formula & symmetry & system & method & result & measured \\
\hline
MgAl2S4 & - & sheet & GGA-PBEsol & conduction band minimum below the vacuum level 3.35 eV & - \\
kieserite-type H₂CoSeO₅ & - & - & GGA-PBE & magnetic moment per atom 0.33 μB/atom & - \\
ZnMg$_3$S$_2$Se$_2$ & P3m1 & - & GGA-PBEsol & D$_{calc}$ 3.200 g/cm^3; average nearest-neighbor distance 2.451 Å; lattice parameter along the a axis 4.039 Å; c 13.23 Å; mean distance d$_{avg}$ of the 4 nearest atoms from the Mg site 2.496 Å & - \\
Sb$_2$CO$_5$ & Imm2 & at 4.5 GPa & PBE+D3(BJ) & distance from C to its farthest first-shell neighbor 1.282 Å; relative change in volume ΔV/V$_0$ -4.706 % & - \\
Zn2SnGeO6 & R3 & +1.5% biaxial strain in the (10-10) plane, other dimensions held & GGA-PBE & calculated band-gap energy 1.10 eV & - \\
TiSSe & P3m1 & - & r²SCAN & near-Fermi-level density of states (DOS, window half-width ≈ 0.2 eV) 0.182 states/eV per atom; Fermi-surface average of v$_F$ 3.563 10⁵ m/s & - \\
Pd$_2$GeSi & P2$_1$/m & on the lattice of Ni2GeSi & optB86b-vdW & near-Fermi-level density of states (DOS, window half-width ≈ 0.2 eV) 0.194 states/eV per atom & - \\
Al$_3$InN$_4$ & Cm & - & GGA-PBEsol & electron band mass 0.24 mₑ & - \\
NiFe & P-6m2 & +3% shear strain between [1-100] and [0001] & GGA-PBE & near-Fermi-level density of states (DOS, window half-width ≈ 0.2 eV) 0.891 states/eV per atom; Fermi-surface average of v$_F$ 3.249 10⁵ m/s; spin polarization P close to the Fermi level -45.74 %; maximum spin magnetic moment on a single atom 2.439 Bohr magnetons & unstrained NiFe (alloy, Fm-3m): ordered moment 2.6 μB (for Fe, neutron diffuse scattering) \\
HfSn3S8 & P2/m & +0.5% biaxial strain in the (001) plane & PBE+D3(BJ) & elastic strain energy 0.472 meV/atom; average of the two in-plane principal stresses (tension taken as positive) 0.728 GPa & - \\
Ga2O3 & Pbcn & - & HSE06@PBE & calculated band-gap energy 4.14 eV & Ga2O3 (β, C2/m): band gap 4.8 eV (298 K) \\
MoTiTe$_4$ & P$\bar{6}$m2 & +3% biaxial strain in the (0001) plane & rev-vdW-DF2 & atomic volume 27.4 Å^3/atom & - \\
LiO2 & Fd-3m & - & GGA-PBE & atomic volume 16.3 Å^3/atom & LiO2 (Fm-3m): volume 8.59 Å³/atom (diffraction) \\
Hf2Zr2N3 & R3m & -0.8% biaxial strain in the (0001) plane & GGA-PBE & atomic volume 13.5 Å^3/atom & - \\
Ge$_5$Si$_7$ & Cm & - & GFN1-xTB (tight binding) & B$_0$ 79 GPa & - \\
Nb$_2$Pd$_3$Te$_8$ & Pbam & - & r²SCAN & D$_{calc}$ 6.926 g/cm^3; average nearest-neighbor distance 2.655 Å; lattice parameter along the a axis 11.60 Å; cell parameter along the b axis 16.44 Å; c 3.837 Å; mean distance between the Te site and its first-shell neighbors 2.729 Å & - \\
2H-tin(IV) sulfide & P$\bar{3}$m1 & - & GW (G0W0@LDA) & calculated band-gap energy 2.12 eV & band gap 2.2 eV (2H, indirect) \\
CdHgSeTe & R3m & at 1 GPa & RPBE & calculated band-gap energy 0.00 eV & - \\
Cr$_4$Sc$_2$Si$_5$ & Ibam & - & GGA-PBE & magnetic moment per atom 0.11 μB/atom & - \\
open-framework silicon (Si24) & - & at 8 GPa & GLLB-SC & electron band mass 0.30 mₑ & Si (phase not stated) at ambient pressure: electron mass 0.19 m_e (lowest value of the anisotropic mass) \\
K2MnF4 & I4/mmm & +1% biaxial strain in the (001) plane & GGA-PBEsol & atomic volume 16.4 Å^3/atom & - \\
Pd$_4$S$_5$F$_3$ & Imm2 & at 12 GPa & GGA-PBEsol & atomic volume 14.9 Å^3/atom & - \\
Ti$_3$HfO$_8$ & P2 & +2.25% biaxial strain in the (001) plane, other dimensions held & GFN1-xTB (tight binding) & calculated band-gap energy 1.85 eV & - \\
CrTa$_5$C$_6$ & C2/m & - & PET-OMat-S (machine-learned potential) & softest optical mode frequency at q = 0 (negative if unstable) -84.02 cm-1 & - \\